Simulation summary

At the HSE06@PBE level, tetragonal ordered Ga$_{0.5}$Al$_{0.5}$As [P$\bar{4}$m2] (on the lattice of GaAlP2) shows a calculated smallest direct gap of 1.948 eV. According to MS2, rhombohedral NaNSiO [R3m] (remark: doubtful: it includes the strain energy of another functional's geometry) has a formation energy of -0.4 eV/atom. At the mBJ level, zinc-blende cadmium telluride (+1.5% biaxial strain in the (001) plane) shows a hole mass (harmonic mean over directions) of 0.298 m_e. When unstrained CdTe (zincblende, F-43m) is measured, the hole mass is 0.63 m_e (300 K). According to PBEsol on HSE06 bands + SOC, cubic boron nitride (at 2 GPa) has an electron mobility at 300 K (mean over directions) of 1197 cm²/(V s) and a hole mobility at 300 K (mean over directions) of 358.8 cm²/(V s). In experiments on BN (cubic, F-43m) at ambient pressure, the electron mobility is 200 cm²/(V s) (300 K) and the hole mobility is 500 cm²/(V s) (300 K). At the DFT (PBEsol) level, zinc-blende gallium(III) arsenide [F$\bar{4}$3m] (at 6 GPa) shows a volume of 21 Å³/atom. Measurements on GaAs (F-43m) at ambient pressure find a volume of 22.59 Å³/atom (diffraction). At the PBE+D3 level, antifluorite Na2Se [Fm-3m] shows a hole mass (harmonic mean over directions) of 0.763 m_e. According to DFT (PBE), tetragonal ordered Mg$_{0.5}$Zn$_{0.5}$O [P4/mmm] (+2.4% biaxial strain in the (001) plane, other dimensions held) has a mean electron effective mass of 0.22 m_e. According to DFT (PBEsol), RbYS2 [R-3m] has a volume of 26 Å³/atom. Experimentally, RbYS2 (R-3m) has a volume of 26.95 Å³/atom (302 K, diffraction). According to GLLB-SC, tetragonal ordered Sc$_{0.5}$Al$_{0.5}$N [P$\bar{4}$m2] has a calculated band gap of 4.4 eV. At the AM05 level, AuPd2In [P-3m1] (on the lattice of AuAg2In) (remark: doubtful) shows a mean Fermi velocity of 5.509 10⁵ m/s. According to DFT (PBEsol), rock-salt CaSe [Fm-3m] (at 3 GPa) has a lattice constant a of 5.762 Å, a density of 4.134 g/cm³, a mean distance to the nearest neighbour of 2.881 Å, a shortest distance from Se to its first shell of neighbours of 2.881 Å, a longest distance from Se to its first shell of neighbours of 2.881 Å and a change in volume of -5.063 %. Measurements on CaSe (Fm-3m) at ambient pressure find a density of 3.806 g/cm³. Measurements on CaSe (rocksalt, Fm-3m) at ambient pressure find a = 5.91 Å. According to DFT (PBEsol), B4 zinc(II) oxide (+1% uniaxial strain along [0001]) has a volume of 12 Å³/atom. Experiment gives unstrained ZnO (P63mc) a volume of 11.90 Å³/atom (298 K, diffraction). At the optB88-vdW level, cubic barium chloride [Fm$\bar{3}$m] shows a volume of 33 Å³/atom. When BaCl2 (Fm-3m) is measured, the volume is 32.95 Å³/atom (diffraction). According to PET-OMat-S (machine-learned potential), hexagonal titanium dicarbide [P6/mmm] (remark: doubtful: it relaxed to a cell whose proportions differ from the given one's by over 8%; without LO-TO splitting) has a highest zone-center phonon frequency of 1245 cm-1. According to r2SCAN meta-GGA, tetragonal Ta$_2$RuPt [I4/mmm] has a density of states within about 0.2 eV of the Fermi level of 0.625 states/eV per atom, a mean Fermi velocity of 5.908 10⁵ m/s, a Drude plasma energy (mean over directions) of 6.220 eV, a Drude plasma energy (in the basal plane) of 6.812 eV, a Drude plasma energy (along c) of 4.822 eV and a resistivity times mean free path, ρλ (mean over directions) of 8.493 10⁻¹⁶ Ω m². At the DFT (PBEsol) level, trigonal GaBPSb [P3m1] shows a volume of 19 Å³/atom. At the DFT (PBEsol) level, trigonal TaNbCN [P3m1] shows a density of 11.23 g/cm³, a mean distance to the nearest neighbour of 2.231 Å, a lattice constant a of 2.994 Å, a lattice constant c of 5.709 Å and a mean distance from the Nb site to its 6 nearest neighbours of 2.257 Å. At the DFT-LDA level, shandite-type Ni$_3$Sn$_2$S$_2$ shows a density of states within about 0.2 eV of the Fermi level of 0.520 states/eV per atom. At the DFT (PBEsol) level, NiAs-type PtSn [P6$_3$/mmc] (-1.2% biaxial strain in the (0001) plane) shows a phonon-limited resistivity at 300 K of 8 μΩ cm. According to MACE-MPA-0 (machine-learned potential), rock-salt ScAs [Fm-3m] (+2.4% biaxial strain in the (001) plane) has an energy relative to the unstrained cell of 13.73 meV/atom and a mean in-plane stress, positive in tension of 4.145 GPa. At the PW91 level, trigonal HfNbCN [P3m1] shows a density of states within about 0.2 eV of the Fermi level of 0.170 states/eV per atom and a mean Fermi velocity of 4.775 10⁵ m/s. At the DFT-LDA level, rock-salt hafnium mononitride (at 10 GPa) shows a density of states within about 0.2 eV of the Fermi level of 0.281 states/eV per atom, a mean Fermi velocity of 11.61 10⁵ m/s, a Drude plasma energy (mean over directions) of 9.721 eV and a resistivity times mean free path, ρλ (mean over directions) of 6.267 10⁻¹⁶ Ω m². When HfN (Fm-3m) is measured, the plasma energy is 8.01 eV (film, 295 K, Drude-Lorentz fit to published optical spectra). At the rev-vdW-DF2 level, TaWSi4 [P4/mmm] shows a density of states within about 0.2 eV of the Fermi level of 0.218 states/eV per atom. At the DFT (PBEsol) level, tetragonal Ga$_2$AlPSb$_2$ [I$\bar{4}$m2] shows an elastic constant C13 of 43.97 GPa, an elastic constant C33 of 95.09 GPa, an elastic constant C44 of 41.71 GPa, a Poisson's ratio (Hill average) of 0.261, a Vickers hardness (empirical estimate) of 5.168 GPa and a longitudinal speed of sound in a polycrystal of 4.728 km/s. At the optB86b-vdW level, trigonal TaWMoAs$_3$ [P3m1] shows a formation energy of -0.2 eV/atom. At the DFT (PBEsol) level, B1 sodium fluoride shows a mean electron effective mass of 0.56 m_e. According to MS2, antifluorite rubidium selenide [Fm$\bar{3}$m] (+1.5% biaxial strain in the (001) plane) has an energy relative to the unstrained cell of 1.327 meV/atom and a mean in-plane stress, positive in tension of 0.423 GPa. According to PBE+D4, trigonal CaCd$_2$P$_2$ [P$\bar{3}$m1] (+1.2% biaxial strain in the (0001) plane) has a volume of 23 Å³/atom. In the lab, unstrained CaCd2P2 (P-3m1) shows a volume of 22.28 Å³/atom (diffraction). At the DFT (PBEsol) level, GaAlN2 [R-3m] (+2% biaxial strain in the (11-20) plane, other dimensions held) shows an energy relative to the unstrained cell of 13.03 meV/atom and a mean in-plane stress, positive in tension of 11.82 GPa. At the DFT (PBEsol) level, Co2ZrSi2 [I4/mmm] (at 20 GPa) shows a density of states within about 0.2 eV of the Fermi level of 0.430 states/eV per atom, a shear modulus (Hill average) of 148.1 GPa, a Young's modulus (Hill average) of 378.3 GPa, an elastic constant C11 of 433.4 GPa, an elastic constant C12 of 211.3 GPa and an elastic constant C13 of 198.4 GPa. At the DFT (PBE) level, wurtzite cadmium selenide [P6$_3$mc] shows a calculated smallest direct gap of 0.651 eV. Measurements on it find a band gap of 1.8 eV (295 K). At the DFT (PBEsol) level, hcp yttrium shows a resistivity from phonons at 300 K (along c) of 32.59 μΩ cm, an electron-phonon coupling constant λ of 0.669 and an electrons' mean free path at 300 K of 2.167 nm. Experiment gives Y (P63/mmc) a resistivity of 35 μΩ cm (α, hcp, along c, 298 K) and an electron–phonon coupling constant of 0.3 (α).